monoclinic KGeBrF$_{2}$ in P2$_{1}$/m, no. 11 by r²SCAN+rVV10 → calculated band-gap energy 3.93 eV
Ti$_{2}$InN MAX phase by r²SCAN+rVV10 → calculated band-gap energy 0.00 eV [experiment: band gap 0 eV (Cr2AlC type, a metal, no gap)]
orthorhombic BaSrO$_{2}$ in Pmmn, no. 59 by hybrid DFT (HSE06) → calculated band-gap energy 3.63 eV
trigonal Cs$_{3}$Sb$_{2}$Cl$_{9}$ in P$\bar{3}$m1, no. 164 by hybrid DFT (HSE06) → calculated band-gap energy 2.90 eV [experiment: optical gap 2.96 eV (powder, absorption edge)]
orthorhombic NaLa(CO$_{3}$)$_{2}$ in Pmc2$_{1}$, no. 26 by DFT (r2SCAN) → calculated band-gap energy 4.48 eV
rhombohedral Cs$_{2}$Nb$_{3}$TcO$_{12}$ in R3m, no. 160, spin-restricted by DFT (r2SCAN) → calculated band-gap energy 1.70 eV
cubic LiBH$_{4}$ in F$\bar{4}$3m, no. 216 by hybrid DFT (HSE06) → calculated band-gap energy 7.95 eV
cubic RbAlO$_{2}$ in Fd$\bar{3}$m, no. 227 by hybrid DFT (HSE06) → calculated band-gap energy 5.07 eV
rhombohedral PdSbPo in R3, no. 146 by DFT (PBEsol) → calculated band-gap energy 0.00 eV
NaNH2 in Amm2 by hybrid DFT (HSE06) → calculated band-gap energy 3.52 eV
La2AgN2I2 in I4/mmm by r²SCAN+rVV10 → calculated band-gap energy 0.00 eV
CsTlC4 in Immm by r²SCAN+rVV10 → calculated band-gap energy 0.00 eV
rhombohedral LiSbTe$_{2}$ in R$\bar{3}$m, no. 166 by hybrid DFT (HSE06) → calculated band-gap energy 1.13 eV
scheelite-type NaReO$_{4}$ by hybrid DFT (HSE06) → calculated band-gap energy 5.04 eV
LiRhS2 in P-3m1 by hybrid DFT (HSE06) → calculated band-gap energy 1.95 eV
BaSrPb in Pnma by hybrid DFT (HSE06) → calculated band-gap energy 0.43 eV
Cs2PdI4 in Immm by hybrid DFT (HSE06) → calculated band-gap energy 2.11 eV
Ba2B3S6F in P-6 by hybrid DFT (HSE06) → calculated band-gap energy 3.83 eV
LaAgSn2 in P4/mmm by DFT (r2SCAN) → calculated band-gap energy 0.00 eV
Sb2O3(TeO3) in P21 by hybrid DFT (HSE06) → calculated band-gap energy 3.51 eV
trigonal CaI$_{2}$ in P$\bar{3}$m1, no. 164 by hybrid DFT (HSE06) → calculated band-gap energy 4.55 eV [experiment: band gap 6.0 eV]
orthorhombic CsBrCl$_{2}$ in Pnma, no. 62 by hybrid DFT (HSE06) → calculated band-gap energy 3.90 eV
Sc2SeI2 in P-3m1 by DFT (r2SCAN) → calculated band-gap energy 0.00 eV
Bi2HgTe4 in R-3m by vdW-DF-cx → calculated band-gap energy 0.00 eV
tetragonal KNbNiAs$_{2}$ in I$\bar{4}$m2, no. 119 by hybrid DFT (HSE06) → calculated band-gap energy 0.38 eV
TiSi in Cmcm by DFT (r2SCAN) → calculated band-gap energy 0.00 eV [experiment: TiSi (Pnma): band gap 0 eV (metallic, no gap)]
trigonal NaTi$_{2}$CO$_{2}$ in P$\bar{3}$m1, no. 164 by DFT (r2SCAN) → calculated band-gap energy 0.00 eV
tetragonal Sr$_{3}$Sc$_{2}$O$_{5}$Cl$_{2}$ in I4/mmm, no. 139 by DFT (r2SCAN) → calculated band-gap energy 4.60 eV
AgHgPS4 in Pc by DFT (r2SCAN) → calculated band-gap energy 1.77 eV [experiment: band gap 2.63 eV (optical band gap)]
trigonal ZnBN in P$\bar{3}$m1, no. 164 by r²SCAN+rVV10 → calculated band-gap energy 0.00 eV
K2TiWN4 in I-4 by hybrid DFT (HSE06) → calculated band-gap energy 2.96 eV
orthorhombic CsAgCl$_{2}$ by DD-RSH-CAM with spin-orbit coupling → calculated band-gap energy 5.71 eV [experiment: optical gap 4.38 eV (powder, indirect, microcrystals grown with NaCl additive (Na/Ag = 0.5), Tauc plot)]